Calculated properties

DFT (PBEsol) gives monoclinic Ca2MgN2 (space group C2/m, no. 12) (+1% biaxial strain parallel to (001), zero out-of-plane strain) (remark: without LO-TO splitting) a top zone-centre optical mode of 550 cm⁻¹. DFT (PBEsol) predicts that orthorhombic ordered Ga0.8Al0.2Sb (space group Imm2, no. 44) (shear strain of +2.25% between the [001] and [010] directions) (remark: without LO-TO splitting) has a top zone-centre optical mode of 314 cm⁻¹. HSE06 hybrid DFT gives tetragonal Zr2InMg (space group P4/mmm, no. 123) (remark: without LO-TO splitting) a top zone-centre optical mode of 234 cm⁻¹. MACE-MPA-0 (machine-learned potential) predicts that Si3GeSn2 (space group P3m1) (remark: without LO-TO splitting) has a top zone-centre optical mode of 378 cm⁻¹. r2SCAN+D3(BJ) gives triclinic phosphorus(III) chloride (space group P-1, no. 2) (remark: without LO-TO splitting) a top zone-centre optical mode of 502 cm⁻¹. SevenNet-l3i5 (machine-learned potential) gives Ba2AlTaO6 (space group Fm-3m) (remark: without LO-TO splitting) a top zone-centre optical mode of 744 cm⁻¹. DFT (PBEsol) predicts that tetragonal V2Pt3Zn (space group P4/mmm, no. 123) (uniaxial strain ∥ [001]: -0.75%) (remark: without LO-TO splitting) has a top zone-centre optical mode of 311 cm⁻¹. DFT (PBEsol) gives orthorhombic BiMoN3 (space group Cmcm, no. 63) (biaxially strained by -2% in the (001) plane) (remark: without LO-TO splitting) a top zone-centre optical mode of 867 cm⁻¹. r2SCAN+D3(BJ) predicts that monoclinic TaNb2S6H3 (space group Cm, no. 8) (remark: without LO-TO splitting) has a top zone-centre optical mode of 1462 cm⁻¹. PET-OMat-S (machine-learned potential) gives tetragonal Sc2RuAl (space group P4/mmm, no. 123) (at a pressure of 1.5 GPa) (remark: without LO-TO splitting) a top zone-centre optical mode of 323 cm⁻¹. HSE06 hybrid DFT predicts that hexagonal Na2AgAuSe2 (space group P-6m2, no. 187) (remark: without LO-TO splitting) has a top zone-centre optical mode of 182 cm⁻¹. BEEF-vdW gives trigonal InAl3Sb3As (space group P3m1, no. 156) (remark: without LO-TO splitting) a top zone-centre optical mode of 334 cm⁻¹. PET-OMAD-S (machine-learned potential) gives orthorhombic Al2NP (space group Pmn2_1, no. 31) (remark: without LO-TO splitting) a top zone-centre optical mode of 621 cm⁻¹. HSE06 hybrid DFT gives alpha-NbPd3 (-1.5% biaxial strain parallel to (110), zero out-of-plane strain) (remark: without LO-TO splitting) a top zone-centre optical mode of 234 cm⁻¹. In experiments on unstrained AgInSe2 (I-42d), the highest zone-centre phonon is 219 cm⁻¹ (single crystal, polarised far-infrared reflectivity at room temperature). r2SCAN meta-GGA gives AgInSe2 (space group R-3m) (+1.5% biaxial strain in the (11-20) plane) (remark: without LO-TO splitting) a top zone-centre optical mode of 176 cm⁻¹. MACE-MPA-0 (machine-learned potential) gives monoclinic Sr4CdCuP2As2 (space group Pm, no. 6) (remark: without LO-TO splitting) a top zone-centre optical mode of 336 cm⁻¹. GFN1-xTB (tight binding) predicts that tetragonal Ga4NP2As (space group I-42m, no. 121) (shear strain of +1.8% between the [110] and [001] directions) (remark: without LO-TO splitting) has a top zone-centre optical mode of 362 cm⁻¹. r2SCAN meta-GGA gives tetragonal lead diselenide (space group I4/mcm, no. 140) (uniaxial strain ∥ [100]: +1.5%) (remark: without LO-TO splitting) a top zone-centre optical mode of 270 cm⁻¹. DFT (PBEsol) gives tetragonal ordered Ga0.5Al0.5N (space group P4/nmm, no. 129) (at a pressure of 8 GPa) (remark: without LO-TO splitting) a top zone-centre optical mode of 739 cm⁻¹. r2SCAN meta-GGA predicts that tetragonal Li2TlPO4 (space group I-42m, no. 121) (remark: without LO-TO splitting) has a top zone-centre optical mode of 983 cm⁻¹. HSE06 hybrid DFT predicts that trigonal GaAl3As2Bi2 (space group P3m1, no. 156) (remark: without LO-TO splitting) has a top zone-centre optical mode of 360 cm⁻¹. r2SCAN meta-GGA predicts that trigonal ordered Sn0.25Ge1.75Pb (space group P3m1, no. 156) (remark: without LO-TO splitting) has a top zone-centre optical mode of 242 cm⁻¹. DFT (PBEsol) gives HgHfCl6 (space group R-3) (+4.5% uniaxial strain along [0001], other dimensions held) (remark: without LO-TO splitting) a top zone-centre optical mode of 328 cm⁻¹. HSE06+D3(BJ) gives monoclinic ordered Al2Se1.5S1.5 (space group Cm, no. 8) (under uniaxial strain of +1% in the [001] direction, other dimensions fixed) (remark: without LO-TO splitting) a top zone-centre optical mode of 524 cm⁻¹.